First-principles data

At the r2SCAN+rVV10 level, CsAg<sub>2</sub>PS<sub>4</sub> [#5] shows a heat of formation of -0.58 eV atom⁻¹.
At the r2SCAN level, PdAuPb [#62] shows a D<sub>calc</sub> of 14.06 g/cm³, a signed distance to the hull of all other phases (positive above) of 77 meV/atom, an E<sub>coh</sub> per atom of 3.56 eV atom⁻¹ and a Fermi-level density of states of 0.35 per eV per atom.
At the r2SCAN+U+rVV10 fit to orders level, KNiCl<sub>3</sub> [#194] shows a θ<sub>CW</sub> (fit to energies of magnetic configurations) of -40 K.
At the r2SCAN level, wurtzite MnTe [#186] shows a maximum local magnetic moment of 4.37 μ_B, a J<sub>s</sub> of 0.00 T and an energy change from FM to the most stable non-FM ordering of -91 meV per magnetic atom. In the lab, MnTe (NiAs type, P63/mmc) shows an ordered moment of 5 μB (for Mn).
According to r2SCAN, NaBeBr<sub>3</sub> [#5] has a D<sub>calc</sub> of 3.03 g/cm³, a signed distance to the hull of all other phases (positive above) of 32 meV/atom and an E<sub>coh</sub> per atom of 3.16 eV atom⁻¹.
According to r2SCAN, Cr<sub>3</sub>IrO<sub>6</sub>F<sub>2</sub> [#65] has a heat of formation of -2.13 eV atom⁻¹.
According to r2SCANh, half-Heusler NaMgP [F-43m] has a net magnetization of 0.00 μB/atom.
At the PBE level, YIr<sub>2</sub>BeB [#22] shows an average volume per atom of 15.4 A^3/atom.
At the r2SCAN+rVV10 level, VTcBr<sub>6</sub> [#146] shows a maximum local magnetic moment of 2.30 μ_B and a J<sub>s</sub> of 0.00 T.
According to PBE, TaMoC2 [P63/mmc] has a D<sub>calc</sub> of 11.31 g/cm³, a signed distance to the hull of all other phases (positive above) of 215 meV/atom, an E<sub>coh</sub> per atom of 7.69 eV atom⁻¹ and a Fermi-level density of states of 0.49 per eV per atom.
According to HSE06, Cs2LiLuF6 [P-3m1] has a computed direct band gap of 8.40 eV and a D<sub>calc</sub> of 4.66 g/cm³.
At the r2SCAN+rVV10 level, β-CsCl shows a D<sub>calc</sub> of 3.37 g/cm³ and an E<sub>coh</sub> per atom of 3.35 eV atom⁻¹. In the lab, it shows a density of 3.23 g/cm³ (halite type, high-temperature phase). In the lab, CsCl (Pm-3m) shows a cohesive energy of 3.27 eV per atom.
According to r2SCAN+U, MnU<sub>2</sub>O<sub>6</sub> [#136] has a net magnetization of 0.00 μB/atom.
At the r2SCAN level, YTh<sub>2</sub>SiN<sub>5</sub> [#130] shows a net magnetization of 0.00 μB/atom.
According to PBE, RbNaFe2O4 [C2] has a heat of formation of -1.48 eV atom⁻¹.
According to r2SCAN, TiFeAs [#129] (without spin polarization) has a D<sub>calc</sub> of 7.19 g/cm³, an E<sub>coh</sub> per atom of 4.61 eV atom⁻¹ and a Fermi-level density of states of 0.926 per eV per atom.
According to r2SCAN, Li<sub>2</sub>Si<sub>3</sub>O<sub>7</sub> [#5] has an average volume per atom of 12.6 A^3/atom. In the lab, Li2Si3O7 (Pbcm) shows a volume of 11.95 Å³/atom (298 K, diffraction).
According to r2SCAN+D4, As<sub>3</sub>PTeS<sub>4</sub> [#11] has a net magnetization of 0.00 μB/atom.
According to r2SCAN+rVV10, KSiBO<sub>4</sub> [#166] has an incompressibility of 103 GPa.
At the r2SCAN+U level, SrBeWO<sub>5</sub> [#15] shows a computed direct band gap of 3.22 eV.
At the r2SCAN level, BaMn<sub>2</sub>P<sub>2</sub> [#139] shows a maximum local magnetic moment of 3.70 μ_B and a J<sub>s</sub> of 0.00 T. Experimentally, BaMn2P2 (I4/mmm) has an ordered moment of 4.2 μB (ThCr2Si2-type tetragonal, powder, for Mn, neutron diffraction).
At the r2SCAN+U level, Ca2CrSbO6 [R3] shows a computed direct band gap of 3.38 eV.
At the r2SCAN+rVV10 level, CoSnC<sub>4</sub>O<sub>4</sub>Cl<sub>3</sub> [#146] shows a heat of formation of -0.85 eV atom⁻¹.
At the r2SCAN level, LiAc<sub>2</sub>BiO<sub>6</sub> [#14] shows a heat of formation of -2.57 eV atom⁻¹.